Calculated properties

Q: What does GGA-PBE give for a 2D form of MoSeTe (space group P63mc, no. 186) (1L) (remark: doubtful)?
A: The IP is 5.45 eV.

Q: What does r²SCAN give for the (100) facet of CoNi2Si6 (space group I4/mmm, no. 139) (t_film = 5.7 Å)?
A: The work function is 5.04 eV.

Task: estimate the GGA-PBEsol result for a neutral O monovacancy (site 1 of 8) in ordered MgGa0.5Al1.5O4 (space group Cm, no. 8) (supercell size: 28 atoms).
Answer: mean outward displacement of first-shell atoms from the defect site -0.009 Å and maximum host-atom displacement 0.187 Å

Q: What does GGA-PBEsol give for ordered Sn0.5Si0.5O2 (space group P2, no. 3) (remark: doubtful)?
A: The orientationally averaged effective hole mass (harmonic average) is 5.107 mₑ.

Q: What does rev-vdW-DF2 give for a neutral Sb monovacancy (site 2 of 3) in GeBiSb3Te7 (space group P3m1, no. 156) (supercell size: 36 atoms)?
A: The mean outward displacement of first-shell atoms from the defect site is -0.032 Å and the maximum host-atom displacement is 0.192 Å.

Q: What does GGA-PBEsol give for the (010) facet of Na6ZnSn2 (space group C2/m, no. 12) (t_film = 5.4 Å)?
A: The work function is 2.38 eV.

Task: estimate the revPBE result for MnCoFe3Ni3 (space group P-4m2, no. 115).
Answer: computed electronic band gap 0.00 eV

Task: estimate the PET-OMat-S (machine-learned potential) result for a neutral Al monovacancy (site 2 of 5) in GaAl5N6 (space group Cm, no. 8) (36-atom cell, chemical potentials of the pure elements).
Answer: energy of formation 9.37 eV

Task: estimate the GGA-PBEsol result for a 2D form of 2H graphite (carbon) (3-layer stack) (remark: doubtful).
Answer: work function 4.37 eV
Measurements on C (graphene, P63/mmc) find a work function of 4.5 eV (monolayer, UPS).

Task: estimate the GGA-PBEsol result for Ta substituting for Ti (site 1 of 2) in HfZrTi2S8 (space group Pm) (1 in 4) (remark: doubtful: the moment doesn't fit the electron count, so bands are partly filled on this k-mesh).
Answer: M_tot per cell 0.813 μ_B and maximum spin magnetic moment on a single atom 0.239 μ_B

Task: estimate the LDA result for HfSnSe4 (space group P2/m, no. 10).
Answer: density of states within about 0.2 eV of the Fermi energy 0.250 states/eV per atom

Task: estimate the MACE-MPA-0+D3(BJ) (machine-learned potential) result for BaScAlB2O7 (space group R3, no. 146).
Answer: maximum zone-centre phonon frequency ω_max of the modelled cell 1232 cm^-1